Calculations on monoclinic ZrCu2Cl6 (C2) with r²SCAN+rVV10 yield a volume per atom of 22 A^3/atom.

Calculations on tetragonal NaLuW (I-4) with DFT-r2SCAN yield a volume per atom of 12 A^3/atom.

With DFT-r2SCAN, we obtain for tetragonal Pt2SrGe2 (I4/mmm) a volume per atom of 20 A^3/atom.

Experimentally, CuTh2 (I4/mcm) has a volume of 26.00 Å³/atom (diffraction). With DFT-PBE, we obtain for tetragonal CuTh2 (I4/mcm) a volume per atom of 26 A^3/atom.

Calculations on hexagonal AlMgAc4Si6 (P6_3/mmc) with DFT-r2SCAN yield a volume per atom of 25 A^3/atom.

Calculations on orthorhombic RhTe3 (Pnma) with r²SCAN+D4 yield a volume per atom of 28 A^3/atom.

Calculations on triclinic BeVO6P (P1) with DFT-r2SCAN yield a volume per atom of 13 A^3/atom.

With DFT-r2SCAN, we obtain for tetragonal Ir2ThGe2 (P4/nmm) a volume per atom of 18 A^3/atom.

With r²SCAN+rVV10, we obtain for orthorhombic ThZnN2 (Cmc2_1) a volume per atom of 16 A^3/atom.

With DFT-r2SCAN, we obtain for tetragonal Al2CaTe4 (I-4) a volume per atom of 35 A^3/atom.

With r²SCAN+rVV10, we obtain for rhombohedral BHS (R3m) a volume per atom of 13 A^3/atom.

With r²SCAN+U, we obtain for tetragonal VLi5OF5 (P4/mmm) a volume per atom of 9 A^3/atom.

Measurements on Mg2P2Se6 (R-3) find a volume of 23.91 Å³/atom (diffraction). With r²SCAN+rVV10, we obtain for Mg2P2Se6 (P2) a volume per atom of 24 A^3/atom.

With DFT-r2SCAN, we obtain for rhombohedral RbSbPF9 (R3m) a volume per atom of 19 A^3/atom.

With r²SCAN+rVV10, we obtain for trigonal Mn2CaSb2 (P-3m1) a volume per atom of 26 A^3/atom.

With DFT-r2SCAN, we obtain for hexagonal NbAlK2O5 (P6_3/mmc) a volume per atom of 14 A^3/atom.